Calculated properties

We ran WC on TiTaNb2Mo4 (R-3m) (remark: doubtful: it includes the strain energy of another functional's geometry) and found that its ΔHf is -0.1 eV atom⁻¹.

We ran DFT-r2SCAN on Sr2GaO4 (I4/mmm) (remark: doubtful) and found that its phonon contribution to the basal-plane electrical resistivity at 300 K is 188.1 μΩ·cm, its ρph(300 K) along c is 259.4 μΩ·cm, its total EPC strength λ is 0.731 and its electronic mean free path at T = 300 K is 1.801 nm.

When In4N3As (P3m1) (-3.6% uniaxial deformation along [0001]) is calculated with DFT-HSE06, the calculated E_gap is 0.0 eV.

When PbH2CdO2Cl2 (P3m1) is calculated with revM06, the volume per atom is 17 Å3/atom.

When Cu3TaS3Te (R3m) (sheared by +2.25% between the [0001] and [1-100] axes) is calculated with GW (G0W0 from HSE06), the calculated minimum vertical band gap is 3.312 eV.

We ran CAM-B3LYP on La2Zr2O5Te2 (I4/mmm) (P = 6 GPa) and found that its calculated E_gap is 4.2 eV.

When Mg3Pt2Au (P4/mmm) is calculated with PET-OMat-S (machine-learned potential), the bulk modulus is 108 GPa.

We ran MACE-MPA-0 (machine-learned potential) on RuW3CN3 (Amm2) and found that its ΔHf is -0.1 eV atom⁻¹.

We ran PET-OMAD-S (machine-learned potential) on Sc3InY2N6 (P3m1) and found that its bulk modulus is 183 GPa.

When CaZrHf2O7 (C2) (+2% biaxial strain in the (001) plane) is calculated with DFT-r2SCAN, the volume per atom is 16 Å3/atom.

When K4CdAsP (R3m) is calculated with PET-OMAD-S (machine-learned potential), the bulk modulus is 16 GPa.

When Zr2CN (P63/mmc) (at the lattice parameters of Nb2CN) is calculated with DFT-r2SCAN, the phonon contribution to the basal-plane electrical resistivity at 300 K is 29.95 μΩ·cm, the ρph(300 K) along c is 24.99 μΩ·cm, the total EPC strength λ is 0.657 and the electronic mean free path at T = 300 K is 4.534 nm.

When AgRhS2 (R-3m) is calculated with SevenNet-l3i5 (machine-learned potential), the polycrystalline shear modulus in the Voigt-Reuss-Hill approximation is 11.21 GPa, the E_VRH is 32.11 GPa, the single-crystal elastic constant C11 is 93.46 GPa, the single-crystal elastic constant C12 is 54.49 GPa, the single-crystal elastic constant C13 is 68.63 GPa and the single-crystal elastic constant C33 is 191.3 GPa.

We ran DFT-r2SCAN on EuGe2-type BaSi2 (P = 4 GPa) and found that its lattice parameter along the a axis is 3.991 Å, its unit-cell parameter c is 5.199 Å, its density ρ is 4.480 g/cm^3, its ⟨dNN⟩ is 2.673 Å, its minimum distance from Ba to its nearest neighbors is 3.255 Å and its first-shell Ba bond distance (max.) is 3.255 Å. In experiments on BaSi2 (P-3m1) at ambient pressure, a = 4.061, c = 5.293 Å (polycrystal, powder XRD). In experiments on BaSi2 (high-pressure form, EuGe2 type, P-3m1), the density is 4.26 g/cm³.

When Ga2Al3P2Bi3 (R3m) (at the lattice parameters of Ga2Al3P2Sb3) is calculated with mTASK, the calculated E_gap is 1.0 eV.

We ran DFT-HSE06 on AuLi3 (Pm-3m) and found that its lowest zone-center optical phonon frequency (negative if imaginary) is 183.4 cm^-1.

When YTi2InC (P4/mmm) is calculated with DFT (LDA), the ΔHf is -0.5 eV atom⁻¹.

We ran DFT-r2SCAN on AlScN2 (C2/m) (-3% biaxial strain parallel to (100)) and found that its static εr is 35.

We ran DFT-PBEsol on Ba2CaRuSe6 (I4/m) and found that its volume per atom is 27 Å3/atom.

When Zr4O (Pm-3m) is calculated with r2SCAN+rVV10, the calculated E_gap is 0.0 eV.

When CaSnTe2 (R-3m) is calculated with DFT-PBEsol, the Debye temperature from elastic constants is 222.5 K.

We ran DFT (LDA) on MgY2Zn (P4/mmm) and found that its calculated E_gap is 0.0 eV.

When Cd5OS4 (I-4m2) is calculated with DFT (LDA), the volume per atom is 22 Å3/atom.

When MgCdHgMnO4 (Cm) is calculated with DFT-r2SCAN (remark: not the ground state), the density ρ is 6.559 g/cm^3, the ⟨dNN⟩ is 2.048 Å, the lattice parameter along the a axis is 11.37 Å, the lattice constant b is 3.389 Å, the unit-cell parameter c is 6.062 Å and the lattice parameter β (conventional cell) is 98.58 °.